Simulation summary

crystal; space group; case; theory; remark; result; measured
GeSi3; Fmm2; +1% uniaxial strain along [100]; SCAN; -; "strain energy 1.199 meV atom⁻¹; longitudinal stress in uniaxial tension (+) or compression (−) 1.712 GPa"; -
body-centered cubic strontium; -; -; PET-OMAD-S (machine-learned potential); -; mean atomic volume 51.1 Å^3/atom; Sr (Fm-3m): volume 56.32 Å³/atom (diffraction)
cubic perovskite potassium metatantalate; -; under biaxial strain of -2.4% in the (001) plane; SCAN; -; effective mass of electrons 0.41 m_0; unstrained KTaO3 (perovskite, Pm-3m): electron mass 0.8 m_e (density-of-states, Seebeck coefficient)
InBN2; P-4m2; under biaxial strain of +0.5% in the (001) plane; DFT-PBEsol; -; lattice strain Δd/d_0 of the (001) planes -0.362 %; -
calcite calcium carbonate; R-3c; P = 5 GPa; DFT (r2SCAN); -; ΔV/V_0 -5.435 %; -
antifluorite Na2Se; Fm-3m; at 2 GPa; DFT-PBEsol; without LO-TO splitting; highest-frequency Γ mode without LO–TO splitting 192 cm-1; -
CuZnSTe; R3m; -; PET-OMat-S (machine-learned potential); -; bulk modulus 56 GPa; -
intermetallic W2RuAl5; P4/mmm; -; DFT-PBEsol; without LO-TO splitting; highest-frequency Γ mode without LO–TO splitting 377 cm-1; -
ordered Zr0.25Ti0.75N; Pm-3m; -; DFT-PBE; -; mean atomic volume 10.3 Å^3/atom; -
In; I4/mmm; +3% uniaxial strain along [100]; PET-OMAD-S (machine-learned potential); doubtful; "strain energy 0.721 meV atom⁻¹; longitudinal stress in uniaxial tension (+) or compression (−) 0.297 GPa"; -
ordered Sc0.5In0.5N; R3m; P = 2.5 GPa; r2SCAN+rVV10; -; reciprocal of the direction-averaged inverse hole effective mass 0.927 m_0; -
intermetallic TiCu; Pnma; -; DFT-PBEsol; -; θ_D from elastic constants 368.4 K; Cu0.5Ti0.5 (alloy, amorphous): Debye temperature 326 K (calorimetric, melt-spun ribbon, from low-temperature T^3 term, pulse calorimetry)
ruthenium nickel silicide (RuNiSi2); P4/mmm; -; DFT-PBEsol; -; frequency of the lowest Γ-point optical mode (negative values denote imaginary frequencies) 127.6 cm-1; -
sodium scandium indium sulfide (Na3ScIn2S6); C2/m; -; hybrid DFT (HSE06); -; computed E_g 2.92 eV; -
NiAs-type SnCu; P63/mmc; P = 4 GPa; DFT (r2SCAN); -; mean atomic volume 17.9 Å^3/atom; SnCu (P63/mmc) at ambient pressure: volume 19.33 Å³/atom (diffraction)
ScNi2; Fd-3m; -; PET-OMAD-S (machine-learned potential); -; "polycrystalline shear modulus in the Voigt-Reuss-Hill approximation 69.98 GPa; polycrystalline Young's modulus (Hill) 180.9 GPa; C11 216.2 GPa; C12 110.3 GPa; C44 84.34 GPa; Poisson's ratio (Hill) 0.293"; -
copper aluminium ditelluride; R-3m; -; SevenNet-l3i5 (machine-learned potential); without LO-TO splitting; highest-frequency Γ mode without LO–TO splitting 262 cm-1; -
TaSiC2; P-4m2; -; DFT-PBEsol; without LO-TO splitting; highest-frequency Γ mode without LO–TO splitting 725 cm-1; -
rocksalt rubidium iodide; -; P = 4 GPa; DFT-PBEsol; -; effective mass of electrons 0.48 m_0; RbI (Fm-3m) at ambient pressure: electron mass 0.72 m_e (polaron mass, low temperature, cyclotron resonance)
PMW; Fm-3m; -; DFT (r2SCAN); -; computed E_g 2.79 eV; -
double perovskite Ba2MgWO6; Fm-3m; -; DFT-PBEsol; -; mean atomic volume 13.2 Å^3/atom; volume 13.35 Å³/atom (diffraction)
YRu2Si2; Fmmm; -; PET-OMAD-S (machine-learned potential); -; θ_D from elastic constants 415.2 K; -
argutite (germanium(IV) oxide); -; under biaxial strain of -1.2% in the (001) plane; PBE+D3(BJ); -; "strain energy 3.368 meV atom⁻¹; average in-plane stress (σ_xx + σ_yy)/2 (tensile > 0) -4.391 GPa"; -
ordered Hf0.75Zr0.25N; Pm-3m; -; PET-OMAD-S (machine-learned potential); -; formation enthalpy -1.95 eV/atom; -